DFT results

With DFT (PBE), we obtain for trigonal Cd₃SeTe₂ [P3m1, No. 156] (P3m1 chemical order, 17% hetero-pairs) a formation enthalpy of -0.49 eV per atom.
Experiment gives NiSi (Pnma) a formation enthalpy of -86.3 kJ/mol. Calculations on epsilon-FeSi-type NiSi with r2SCAN meta-GGA (remark: doubtful: it includes the strain energy of another functional's geometry) yield a formation enthalpy of -0.35 eV per atom.
With PBE+U, we obtain for hexagonal Gd₂Mn₁₂As₃P₄ [P6̄, No. 174] a formation enthalpy of -0.54 eV per atom.
Calculations on rhombohedral Zr₂HfNb₂N₅ [R3m, No. 160] with r2SCAN+rVV10 (remark: doubtful: it includes the strain energy of another functional's geometry) yield a formation enthalpy of -1.75 eV per atom.
Calculations on orthorhombic Hf₃MoN₄ [Imm2, No. 44] with DFT (PBE) (remark: doubtful: it includes the strain energy of another functional's geometry) yield a formation enthalpy of -1.48 eV per atom.
Calculations on cubic TiMo [Pm3̄m, No. 221] with optB88-vdW yield a formation enthalpy of -0.07 eV per atom.
Experiment gives Cu2Sb (P4/nmm) a formation enthalpy of -12 kJ/mol (thermochemical compilation). With r2SCAN meta-GGA, we obtain for cuprostibite (Cu₂Sb) a formation enthalpy of 0.02 eV per atom.
With DFT (PBEsol), we obtain for SnSi3C2Ge2 [Pmm2] a formation enthalpy of 0.36 eV per atom.
With DFT (PBEsol), we obtain for tetragonal NaLaTi₂Se₆ [P4/mmm, No. 123] a formation enthalpy of -1.16 eV per atom.
With DFT (PBEsol), we obtain for cubic InBaH₃ [Pm3̄m, No. 221] a formation enthalpy of -0.10 eV per atom.
With PET-MAD-S 1.6 (machine-learned potential), we obtain for tetragonal RbCuTiN₂ [P4̄m2, No. 115] a formation enthalpy of -0.68 eV per atom.
With PET-OMAD-S (machine-learned potential), we obtain for monoclinic InGa₂AlSb₄ [Cm, No. 8] a formation enthalpy of -0.09 eV per atom.
Calculations on SmCr4Si [Cmmm] with DFT (PBE) yield a formation enthalpy of 0.08 eV per atom.
Calculations on Mg5Zn2O7 [C2/m] with r2SCAN meta-GGA yield a formation enthalpy of -2.56 eV per atom.
Calculations on tetragonal BaCuGaP₂ [I4̄m2, No. 119] with WC yield a formation enthalpy of -0.65 eV per atom.
Calculations on rhombohedral RhNi₄ [R3̄m, No. 166] with PET-OMat-S (machine-learned potential) yield a formation enthalpy of 0.05 eV per atom.
Calculations on MoSSe [P3m1] with vdW-DF-cx (remark: doubtful: it includes the strain energy of another functional's geometry) yield a formation enthalpy of -0.88 eV per atom.
With PET-OMAD-S (machine-learned potential), we obtain for rhombohedral PbHgSSe [R3m, No. 160] a formation enthalpy of -0.22 eV per atom.
With DFT (PBE), we obtain for trigonal TiPt₃Al₂ [P3̄m1, No. 164] (remark: doubtful: it includes the strain energy of another functional's geometry) a formation enthalpy of -0.93 eV per atom.
With PBE+U, we obtain for orthorhombic LiPCrO₄ [Pnma, No. 62] a formation enthalpy of -2.57 eV per atom.
Calculations on hexagonal ReSTe [P6̄m2, No. 187] with PBE+D3(BJ) yield a formation enthalpy of -0.07 eV per atom.
Calculations on orthorhombic Sr₂ZnBi₂ [Ibam, No. 72] with PBE+D3 yield a formation enthalpy of -0.71 eV per atom.
With TPSS, we obtain for orthorhombic Zr₂SnGeO₈ [Cmm2, No. 35] (remark: doubtful: it includes the strain energy of another functional's geometry) a formation enthalpy of -2.53 eV per atom.
Calculations on rhombohedral CrMoC₂ [R3̄m, No. 166] with DFT (PBE) yield a formation enthalpy of 0.09 eV per atom.